With GGA-PBE, we obtain for the (11-20) face of θ-tantalum nitride (space group P-6m2, No. 187) (5.9 Å thick layer) a mean density of states in a window of roughly ±0.2 eV centred on EF of 0.595 states/eV per atom.
With r²SCAN, we obtain for Ti3CN2 (space group C2/m, No. 12) a unit-cell parameter a of 9.534 angstrom, a lattice parameter b of 4.261 angstrom, a unit-cell parameter c of 6.030 angstrom, a crystal density of 5.251 g/cm³, a nearest-neighbor distance averaged over all atoms of 2.116 angstrom and a β (conventional cell) of 108.5 deg.
With LDA, we obtain for a neutral cadmium-site vacancy (VCd) (site 4 of 4) in ordered CdS0.875Se0.125 (space group Cmmm, No. 65) (periodic cell with 32 atoms) (remark: doubtful) a total magnetic moment per cell of 0.333 μB and a largest on-site spin moment of 0.048 μB.
Calculations on a 2D form of ordered GaTe0.5Se0.5 (space group R3m, No. 160) (layer count 1) with PBEsol+D3(BJ) (remark: doubtful: it includes the strain energy of another functional's geometry) yield a formation energy of -0.25 eV per atom.
With SevenNet-l3i5 (machine-learned potential), we obtain for AgCo (space group P-6m2, No. 187) a C44 of 33.92 GPa.
With GGA-PBEsol, we obtain for a neutral gallium-site vacancy (VGa) in ordered Ga0.25Al0.75N (space group C222, No. 21) (-2.4% equibiaxial strain in (110) ∥ cubic {100}, supercell size: 32 atoms) a total magnetic moment per cell of 3 μB and a largest on-site spin moment of 0.449 μB.
Calculations on a slab model of the (100) surface of TiTaSi2 (thickness t ≈ 10 Å (ordered-cell indices), Nb substitution at the outermost Ti sites) with GGA-PBE yield a mean density of states in a window of roughly ±0.2 eV centred on EF of 0.622 states/eV per atom.
Calculations on the (10-11) face of In2Na (space group P6/mmm, No. 191) (13.8 Å thick layer) with PBE+D3 yield a mean density of states in a window of roughly ±0.2 eV centred on EF of 0.447 states/eV per atom.
When InSe (P63/mmc) is measured, the band gap is 1.34 eV (as the energy of the lowest free exciton, at 17 K, by optical absorption, on a single crystal). With r2SCANh+D4, we obtain for a 2D form of β-indium monoselenide (2 layers thick) a calculated electronic band gap of 1.98 eV.
With LDA, we obtain for antimony substituting for selenium (SbSe) (site 3 of 4) in ordered W0.5Mo0.5SeTe (space group Pm, No. 6) (25% Sb doping) a mean density of states in a window of roughly ±0.4 eV centred on EF of 0.368 states/eV per atom.
Calculations on Ti4PdPt3Sn2Si2 (space group Cmm2) with GGA-PBEsol yield a formation energy of -0.83 eV per atom.
With PET-OMAD-S (machine-learned potential), we obtain for the (100) face of Bi3Sr2Rb5 (space group I4/mmm, No. 139) (8.8 Å thick layer) a surface formation energy of 0.28 J m-2.
When bulk Ga (Cmce) is measured, the band gap is 0 eV (a metal, no gap). With r2SCAN+D3(BJ), we obtain for the (010) surface of Ga (space group Cmce) (7.6 Å film) a calculated electronic band gap of 0.00 eV.
With PBE0@PBE, we obtain for a 2D form of ordered In0.5Ga0.5Se (space group P-3m1, No. 164) (3 layers thick) (remark: doubtful) an ionization energy of 6.00 eV.
With MACE-MPA-0 (machine-learned potential), we obtain for spinel cadmium aluminate an atomic volume of 10.8 A^3/atom.
Measurements on CdS (P63mc) find an ionisation energy of 7.26 eV (photoemission). Calculations on the (10-10) face of wurtzite cadmium sulfide (14.6 Å thick layer) with LDA yield an ionization energy of 6.05 eV.